Computed values

We ran LAK on lead fluorobromide [No. 129] and found that its K0 is 42 GPa.
In experiments on Sr2TiO4 (I4/mmm), a = 3.884, c = 12.6 Å (K2MgF4 type). We ran PBE+D3 on Ruddlesden-Popper Sr2TiO4 [I4/mmm] and found that its unit-cell parameter a is 3.888 Å and its lattice parameter c is 12.563 Å.
We ran optB88-vdW on bismuth oxyiodate [No. 29] and found that its E_form is -0.9 eV per atom.
We ran r2SCANh on rock salt yttrium antimonide [No. 225] and found that its elastic constant C33 is 154 GPa, its elastic constant C44 is 30.4 GPa and its elastic constant C66 is 30.4 GPa.
When D024 TiPd3 [P63/mmc] is calculated with DFT-r2SCAN, the energy of cohesion is 4.90 eV per atom.
When Fe3Y (R-3m) is measured, the ordered moment is 1.77 μB (polycrystal, for Fe, 2 K, mean over Fe sites). When Fe₃Y [No. 166] is calculated with optB86b-vdW, the spin contribution to the Y magnetic moment is 0.26 μ_B and the spin contribution to the Fe magnetic moment is 2.12 μ_B.
In experiments on Al2Ca (Fd-3m), the bulk modulus is 47 GPa. When cubic Laves phase Al₂Ca is calculated with HSEsol, the K0 is 60 GPa.
Measurements on PtZr (Pm-3m) find a volume of 18.13 Å³/atom (diffraction). When CrB-type PtZr is calculated with DFT-r2SCAN, the volume per atom is 19 Å³/atom.
When orthorhombic holmium cobaltite (r2SCAN+U relaxed structure) is calculated with DD-RSH-CAM (remark: 4f levels left out), the theoretical smallest direct gap is 4.64 eV.
As measured, GdSi (Pnma) has a = 7.973, b = 3.858, c = 5.753 Å (diffraction, on the paper's own axes). When gadolinium monosilicide [No. 62] is calculated with optB88-vdW, the unit-cell parameter a is 8.036 Å, the unit-cell edge length b is 3.867 Å and the lattice parameter c is 5.763 Å.
When Hg₃Tl₂Te₄ [No. 15] is calculated with r2SCAN+D3, the unit-cell parameter a is 12.785 Å, the unit-cell edge length b is 7.427 Å, the lattice parameter c is 13.909 Å and the unit-cell angle β is 117.48 degrees.
When Na3Sb (P63/mmc) is measured, the formation enthalpy is -227 kJ/mol (hexagonal, 298 K). We ran DFT (LDA) on hexagonal Na3Sb [P63/mmc] and found that its E_form is -0.5 eV per atom.
When skutterudite Os₄LaSb₁₂ is calculated with revTPSS, the magnetic moment per atom is 0.0 μB/atom.
When beta-K2SO4-type thallium selenate is calculated with r2SCAN0 (remark: it relaxed far from the starting structure), the theoretical electronic band gap is 5.6 eV.
In experiments on SnCoTi (F-43m), the volume is 18.08 Å³/atom (diffraction). When half-Heusler SnCoTi is calculated with optB86b-vdW, the volume per atom is 17 Å³/atom.
As measured, BiSbO4 (C2/c) has a volume of 12.86 Å³/atom (293 K, diffraction). We ran RPBE on kyawthuite (bismuth antimonate) and found that its volume per atom is 14 Å³/atom.
When Zn₂MoO₇Se [No. 4] (geometry optimized with r2SCAN) is calculated with B3LYP (remark: it relaxed far from the starting structure), the theoretical smallest direct gap is 5.63 eV.
Measurements on Sn2SrSe4 (Fdd2) find a volume of 28.99 Å³/atom (293 K, diffraction). When Sn₂SrSe₄ [No. 43] is calculated with BLYP (remark: it relaxed far from the starting structure), the volume per atom is 35 Å³/atom.
Experiment gives RbBr (Fm-3m) a C44 of 3.8 GPa (cubic, single crystal, 300 K). When B1 rubidium bromide is calculated with r2SCAN+rVV10, the elastic constant C33 is 40.4 GPa, the elastic constant C44 is 3.6 GPa and the elastic constant C66 is 3.6 GPa.
Experiment gives Nb2SnC (P63/mmc) a Young's modulus of 216 GPa. When niobium tin carbide MAX phase [No. 194] is calculated with B3LYP, the aggregate shear modulus is 83.4 GPa, the E_iso is 214 GPa, the Poisson's ratio of a randomly oriented polycrystal is 0.281, the elastic constant C11 is 257 GPa, the elastic constant C12 is 101 GPa and the elastic constant C13 is 125 GPa.
Experiment gives Mn2SiO4 (Pnma) a longitudinal speed of sound of 6.988 km/s (olivine, single crystal, 298 K, Hill average of single-crystal constants, resonance), a transverse speed of sound of 3.634 km/s (300 K, isotropic average, from elastic constants) and a Debye temperature of 533 K (single crystal, from elastic constants, mean sound speed from measured single-crystal elastic constants). When tephroite (manganese orthosilicate) is calculated with r2SCAN+rVV10, the longitudinal sound speed is 6.95 km s⁻¹, the transverse sound velocity vt is 3.51 km s⁻¹ and the ΘD is 518 K.
Measurements on CsInCl3 (I4/m) find an optical gap of 2.9 eV (charge-ordered distorted double perovskite, 300 K, optical absorbance in diamond anvil cell). We ran r2SCAN0 on CsInCl3 [I4/m] and found that its theoretical electronic band gap is 3.8 eV.
Measurements on CsAuCl3 (I4/mmm) find a = 7.49, c = 10.87 Å (tetragonal perovskite superlattice). We ran DFT-PBEsol on tetragonal CsAuCl3 perovskite [I4/mmm] and found that its unit-cell parameter a is 7.327 Å and its lattice parameter c is 10.835 Å.
We ran AM05 on Cr2(SO4)3 [R-3] and found that its spin contribution to the Cr magnetic moment is 2.35 μ_B.